Computed values

compound, symmetry, case, method, result, measured
trigonal ordered GaP0.5As0.5(11-20) slab, P3m1, 5.9 Å film, PBEsol, CBM depth below vacuum 4.61 eV, -
tetragonal ordered CdS0.5Se0.5(100) slab, P4/nmm, 4.0 Å film, r2SCAN, calculated bandgap 1.22 eV, -
NaLaHf2O6, I-42m, -, r2SCAN, a 5.654 Å; lattice parameter c 8.240 Å; D_calc 7.753 g/cc; nearest-neighbor distance averaged over all atoms 2.159 Å; mean bond length at the Hf site for 6-fold coordination 2.064 Å, -
tetragonal LuNi4P2(001) slab, P42/mnm, 8.9 Å film, PBEsol, nearest-neighbor distance averaged over all atoms 2.292 Å; extent of the slab's atomic coordinates along the surface normal 7.186 Å; minimum interatomic distance 2.179 Å, -
WTe2, -, free-standing 2D crystal, PBEsol, WF 4.47 eV, -
WC-type VC(11-20) slab, -, 8.4 Å film, MACE-MPA-0 (machine-learned potential), surface formation energy 3.07 J m⁻², VC (Fm-3m): mean surface energy = 1.35 J/m²
monoclinic In3Al2P3As2(010) slab, Cm, 4.1 Å film, PBE, VBM depth below vacuum 5.36 eV, -
triclinic CsSb2S4, P-1, "neutral Va(Cs), 28-atom cell", PBE, calculated largest energy gap near the Fermi level 1.133 eV; calculated highest occupied to lowest unoccupied eigenvalue gap 0.330 eV, undoped CsSb2S4 (P-1): band gap = 2.05 eV (experimental gap quoted from McCarthy and Kanatzidis)